Computed values

GaIn5N6 in P3m1 (+2.4% uniaxial strain along [0001]) was studied in DFT (PBEsol), where its mean atomic volume equals 15 Å^3/atom.

Within SCAN, fcc Ca in No. 225 is found to have a mean atomic volume of 43 Å^3/atom. As measured, Ca (Fm-3m) has a volume of 43.93 Å³/atom (298 K, diffraction).

Within CHGNet 0.3.0 (machine-learned potential), PtNiGe2 in P21/c (-3.6% uniaxial strain along [001]) is found to have a mean atomic volume of 16 Å^3/atom.

Bi2Pd3Se2 in No. 12 (+2% biaxial strain in the (100) plane) was studied in DFT (LDA), where its mean atomic volume equals 21 Å^3/atom.

Al2Ti4CN in No. 164 was studied in SevenNet-l3i5 (machine-learned potential), where its mean atomic volume equals 14 Å^3/atom.

Pb8SeTe7 in No. 12 was studied in PET-MAD-S 1.6 (machine-learned potential), where its mean atomic volume equals 34 Å^3/atom.

Sn3ZrS6Te2 in No. 8 (+3.6% biaxial strain in the (001) plane) was studied in PET-OMAD-S (machine-learned potential), where its mean atomic volume equals 27 Å^3/atom.

Within DFT (PBEsol), YTaO4 in P-4m2 is found to have a mean atomic volume of 11 Å^3/atom. Measurements on YTaO4 (P2/c) find a volume of 12.25 Å³/atom (diffraction).

Al2GaInSc2N6 in No. 5 (at 16 GPa) was studied in DFT (PBEsol), where its mean atomic volume equals 10 Å^3/atom.

Cr6Na3O13 in No. 12 was studied in PBE+U, where its mean atomic volume equals 12 Å^3/atom.

GeSi3 in No. 44 (+1% biaxial strain in the (010) plane) was studied in Tersoff (force field), where its mean atomic volume equals 21 Å^3/atom.

Within PET-OMat-S (machine-learned potential), NbScO4 in No. 14 is found to have a mean atomic volume of 11 Å^3/atom.